Li10N3Br (P-6m2): calculated and measured properties

Lattice constant a: calculated: HSE 7.332 Å | lab: 7.416 Å (powder X-ray diffraction)
Lattice constant c: calculated: HSE 3.834 Å | lab: 3.865 Å (powder X-ray diffraction)